DFT results

Lu$_{2}$Sn$_{2}$O$_{7}$ (Fd$\bar{3}$m); DFT-HSE06; calculated least direct gap 4.46 eV; calculated band gap with spin-orbit coupling 4.44 eV; density 8.50 g/cm³; energy above competing phases -21 meV/atom
Fe$_{3}$Co$_{5}$ (Cmmm); DFT-r2SCAN; density 8.49 g/cm³; energy above competing phases 15 meV/atom; cohesive energy 4.85 eV/atom; states at Fermi level 0.68 per eV per atom
Ra4Zr3TiO12 (P4/mmm); DFT-r2SCAN; shear modulus 102 GPa; Young's modulus 254 GPa
reidite (ZrSiO4) (I41/a); r2SCAN+rVV10; bulk modulus 252 GPa; vs lab value: ZrSiO4 (zircon, I41/amd): bulk modulus 224.9 GPa (single crystal, 300 K, single-crystal X-ray diffraction in diamond-anvil cell)